Computed values

We ran HSE06 hybrid DFT on Cs2MgSn (space group Cmcm) and found that its calculated minimum direct energy gap is 0.29 eV.

We ran HSEsol on CsO3TiTl (space group Cmcm, orthorhombic) and found that its calculated minimum direct energy gap is 4.34 eV and its decomposition energy ΔE_d (compound minus competing phases) is -2 meV/atom.

We ran r2SCAN meta-GGA on BaFe2Se4 (space group I4/m) and found that its calculated minimum direct energy gap is 1.35 eV.

We ran HSE06 hybrid DFT on La4Zr3O12 (space group R3) and found that its calculated minimum direct energy gap is 5.26 eV.

We ran HSE06 hybrid DFT on (C3H3N3)2(I2) (space group P-1, triclinic) and found that its calculated minimum direct energy gap is 3.38 eV.

We ran r2SCANh on HfO6Ti2 (space group C2/m, monoclinic) and found that its calculated minimum direct energy gap is 4.59 eV, its density ρ is 5.99 g/cm3 and its decomposition energy ΔE_d (compound minus competing phases) is 60 meV/atom.

We ran r2SCAN meta-GGA on CuF6LiSn (space group R3, rhombohedral) and found that its calculated minimum direct energy gap is 0.83 eV.

When kesterite-type Ag2GeS4Zn is calculated with HSE06 hybrid DFT, the calculated minimum direct energy gap is 2.16 eV. When Ag2GeS4Zn (tetragonal, I-42m) is measured, the band gap is 2.5 eV.

We ran HSE06 hybrid DFT on Sr2Co2O5 (space group Pmc21) and found that its calculated minimum direct energy gap is 2.69 eV and its density ρ is 5.18 g/cm3.

We ran HSE06 hybrid DFT on KB3C (space group Pnma) and found that its calculated minimum direct energy gap is 1.97 eV.

We ran HSE06 hybrid DFT on Lu2O6Se (space group C2/c, monoclinic) and found that its calculated minimum direct energy gap is 5.20 eV, its density ρ is 8.12 g/cm3 and its decomposition energy ΔE_d (compound minus competing phases) is 58 meV/atom.

We ran r2SCAN meta-GGA on LiNbMoO6 (space group P-421m) and found that its calculated minimum direct energy gap is 2.51 eV.

When BaCaO6SrW (space group F-43m, cubic) is calculated with HSE06 hybrid DFT, the calculated minimum direct energy gap is 4.33 eV.

When B2BaMgO5 (space group C2, monoclinic) is calculated with r2SCAN meta-GGA, the calculated minimum direct energy gap is 5.36 eV.

When Zn2GaHf2N5 (space group R3m) is calculated with HSE06 hybrid DFT, the calculated minimum direct energy gap is 3.50 eV.

We ran HSE06 hybrid DFT on Mo2NiO6 (space group Pbcn, orthorhombic) and found that its calculated minimum direct energy gap is 1.40 eV and its density ρ is 5.92 g/cm3.

When 1T'''-MoS2 is calculated with HSE06 hybrid DFT, the calculated minimum direct energy gap is 1.00 eV.

When B5PS4 (space group P3m1, trigonal) is calculated with HSE06 hybrid DFT, the calculated minimum direct energy gap is 3.44 eV and the density ρ is 2.38 g/cm3.

We ran r2SCAN+U on La2Mn2O10Sr5 (space group Pm, monoclinic) and found that its calculated minimum direct energy gap is 0.59 eV.

When half-Heusler LiMgN is calculated with HSE06 hybrid DFT, the calculated minimum direct energy gap is 3.69 eV, the density ρ is 2.48 g/cm3 and the decomposition energy ΔE_d (compound minus competing phases) is -71 meV/atom. Experimentally, LiMgN (alloy, Fm-3m) has a band gap of 3.3 eV. Experimentally, LiMgN (antifluorite type) has a density of 2.41 g/cm³.

When chalcopyrite CaGeN2 is calculated with HSE06 hybrid DFT, the calculated minimum direct energy gap is 4.03 eV.

We ran r2SCAN+U on CaCo2F7Na (space group Imma, orthorhombic) and found that its calculated minimum direct energy gap is 3.66 eV.

When LaO6PaRa2 (space group P21/c, monoclinic) is calculated with HSE06 hybrid DFT, the calculated minimum direct energy gap is 5.32 eV.

We ran HSE06 hybrid DFT on AlP3Si (space group Pnma, orthorhombic) and found that its calculated minimum direct energy gap is 1.90 eV.

When post-perovskite GeMgO3 (space group Cmcm, orthorhombic) is calculated with PBE0, the calculated minimum direct energy gap is 5.56 eV, the density ρ is 5.31 g/cm3 and the decomposition energy ΔE_d (compound minus competing phases) is 152 meV/atom. Measurements on GeMgO3 (Pbca) find an optical gap of 5.68 eV (polycrystal, 295 K, diffuse reflectance). Measurements on GeMgO3 (ilmenite, R-3) find a density of 4.97 g/cm³.

We ran HSE06 hybrid DFT on AsLi2NaO4 (space group I-42m, tetragonal) and found that its calculated minimum direct energy gap is 6.39 eV.

We ran HSE06+D3 on Mg3NiO4 (space group Pm-3m, cubic) and found that its calculated minimum direct energy gap is 5.55 eV and its density ρ is 4.56 g/cm3.

We ran HSE06 hybrid DFT on Sc3C2Cl (space group P-3m1) and found that its calculated minimum direct energy gap is 1.29 eV.

When LiOH·H2O (space group C2/m, monoclinic) is calculated with HSE06 hybrid DFT, the calculated minimum direct energy gap is 6.79 eV, the density ρ is 1.51 g/cm3 and the decomposition energy ΔE_d (compound minus competing phases) is -3 meV/atom. Experiment gives it a density of 1510 kg/m³ (monoclinic, 298 K).

We ran HSE06 hybrid DFT on Be3F3LiO2 (space group I-4m2, tetragonal) and found that its calculated minimum direct energy gap is 8.79 eV.

We ran r2SCAN+U on C2CdFeO6 (space group P-1, triclinic) and found that its calculated minimum direct energy gap is 2.84 eV.

We ran DFT (PBE) on SrAs2O6 (space group P-31m) and found that its calculated minimum direct energy gap is 3.61 eV.